Nd2 S1 Si1 [Cmcm], (101) face
functional: r²SCAN+rVV10
surface energy σ: 1.01 J m⁻²

Cs1 S8 Sn4 [R$\bar{3}$m]
functional: r²SCAN+rVV10
modulus of rigidity: 11 GPa
tensile modulus: 28 GPa

Lu7ScTa8O32 [C2]
functional: r²SCANh
average volume per atom: 12.1 Å^3/atom

Bi3 O2 S3 [I4/mmm], nickel at an interstitial site (Ni$_{i}$)
functional: the study of a defect (r²SCAN+rVV10, against HSE06's band edges)
defect formation energy E$_f$ (E$_F$ at midgap, most favorable chemical potentials): 0.63 eV
formation energy of the interstitial with the Fermi level at midgap, referenced to the pure element: 0.00 eV

L12 FePd$_3$ [Pm$\bar{3}$m], double counting: fixed, kelvin: 600
functional: r²SCAN+DMFT at 600 K with a fixed double counting, paramagnetic
charge gap of the paramagnetic DMFT solution: 0.0 eV
largest long-lived local moment along one axis in paramagnetic DMFT: 3.04 Bohr magnetons
largest instantaneous local magnetic moment along one axis from DMFT: 3.16 Bohr magnetons
measured: FePd3 (Pm-3m): band gap 0 eV (a metal, no gap)

C1 Ti1 V2 [Cmcm], dilute Br solute
functional: r2SCAN
solution energy of Br on the C site: 1.20 eV
heat of solution of bromine on the carbon sublattice at the solubility limit: 3.15 eV
volume change per Br atom substituting for C: 12.2 Å³

Ba15 Ca1 Hf4 O48 Ti12 [R3m]
functional: HSE06
total magnetic moment per atom: 0.00 μB/atom

Bi1 Nd3 O6 [Ia$\bar{3}$]
functional: r2SCAN
remark: 4f levels left out
computed electronic band gap: 2.82 eV

Dy6 O36 Pr17 Sc1 [P1]
functional: GW (G0W0 from r²SCAN)
remark: 4f levels left out
computed electronic band gap: 5.75 eV

cinnabar-type mercury selenide
functional: HSE06
computed smallest direct band-gap energy E$_g$,dir: 1.49 eV
measured: HgSe (F-43m): band gap 0.0 eV (zero-gap material)

Er1 Ge1 Ni1 Si2 [Cmmm], (010) face, spin polarisation off
functional: r2SCAN
work function: 5.16 eV

Cr1 Ga15 O48 Si16 [Cm]
functional: r2SCAN
E$_f$: -2.44 eV per atom

Ga3 Hf10 Sb3 [Fmm2]
functional: r2SCAN
modulus of rigidity: 64 GPa
tensile modulus: 164 GPa

chalcopyrite copper indium diselenide
functional: HSE06
computed smallest direct band-gap energy E$_g$,dir: 0.83 eV
computed E$_g$^SOC: 0.75 eV
density: 5.61 g/cc
ΔE vs. competing phases: -69 meV per atom
measured: band gap 1.05 eV (chalcopyrite, p-type), band gap 1.02 eV (chalcopyrite, approximate), density 5.77 g/cm³ (chalcopyrite)

Ag24Sb7SiS32 [Cm], (100) surface
functional: r2SCAN
surface energy σ: 0.18 J m⁻²

Sb1 Sc1 Se3 [P2$_1$/m]
functional: r²SCAN+D4
modulus of rigidity: 16 GPa
tensile modulus: 41 GPa

CaBeO2 [P212121], ion: H, by: interstitial, directions: 1
functional: r²SCAN (on a learned potential's structures, which DFT didn't relax again where its forces were small, with any size correction from that potential's own relaxations)
interstitial H migration barrier along the lowest-energy path: 0.391 eV

Ag2 S3 Si1 [Cmc2$_1$]
functional: DD-RSH-CAM with spin-orbit coupling
computed electronic band gap: 2.85 eV

ScTaGe [P4/nmm]
functional: r2SCAN
largest local moment: 0.25 Bohr magnetons
saturation magnetic polarisation J$_s$: 0.12 T
absolute DOS spin polarization at E$_F$: 24 %
energetic preference for ferromagnetism over the lowest-lying alternative ordering: 7 meV per magnetic atom

GdRu4Sn4Sb2 [I-42m], (001) surface
functional: r2SCAN
surface energy σ: 1.33 J m⁻²

Ba3 Sn2 [R$\bar{3}$], (02$\bar{2}$1) face
functional: r²SCAN+rVV10
surface energy σ: 0.56 J m⁻²

Hf2ZrC2 [C2/m]
functional: r2SCAN
B$_0$: 174 GPa

Cr1 Fe1 O4 Zn1 [Imma], (103) face
functional: r²SCAN+U
remark: may be polar
surface energy σ: 1.61 J m⁻²

Sc8CN3 [R-3m]
functional: r²SCAN+rVV10
E$_f$: -1.26 eV per atom

Al1 Ca1 F6 Na1 [P$\bar{3}$1c]
functional: a hybrid's calculation of manganese's light (HSE06 ΔSCF on r²SCAN+U's structure, scaled to measurement)
emission energy E$_{em}$ of Mn²⁺: 2.486 eV

Ge1 La1 Rh1 [Pnma], neutral lanthanum vacancy defect (VLa), lanthanum-rich environment
functional: r2SCAN
formation energy: 2.94 eV

Cd1 Hg1 S1 Te1 [R3m], carriers: electrons
functional: HSE06
smallest same-k energy difference, up to 5 eV, between the lowest conduction band and the next near the conduction band minimum in HSE06 without spin-orbit interaction: 1.86 eV

Se4 Si1 Zn2 [I$\bar{4}$2m]
functional: evGW0
computed electronic band gap: 3.72 eV

Al1 Cu48 Sn15 [Fmm2], temperature: 300
functional: PET-OMAD, anharmonic (SCPH), on a structure that the potential relaxed and DFT didn't
static frequency of the softest supercell mode at 300 K from SCPH with an MLIP: 31 1/cm
lowest static phonon frequency among unit-cell-doubling modes at 300 K from SCPH using a machine-learning interatomic potential: 31 1/cm
lattice anharmonicity σ for thermal plus zero-point displacements at 300 K by SCPH with a machine-learning force field: 0.34
vibrational free energy F$_{vib}$ at T = 300 K (SCPH, ML potential): -35.8 meV per atom
anharmonicity measure σ^A at 300 K without zero-point motion (SCPH, machine-learned potential): 0.34

Ge2 La1 Mn1 Ru1 [I$\bar{4}$m2]
functional: r2SCAN
total magnetic moment per atom: 0.56 μB/atom

Be1 Cu2 S4 Si1 [I$\bar{4}$], (110) face
functional: HSE06, as a correction to r²SCAN+rVV10
remark: a learned potential puts a cut that couldn't be used 0.14 J/m² lower
IP (HSE06): 6.10 eV
depth of the HSE06 conduction band minimum below the vacuum level: 3.11 eV

B4 Fe9 Ir3 [Pm], (11$\bar{1}$) face
functional: RPBE
hydrogen adsorption energy calculated with the RPBE functional: -0.62 eV
CO adsorption energy using the revised PBE functional of Hammer, Hansen and Nørskov: -1.552 eV
RPBE-calculated ΔE$_{ads}$(H) − ΔE$_{ads}$(CO): 0.93 eV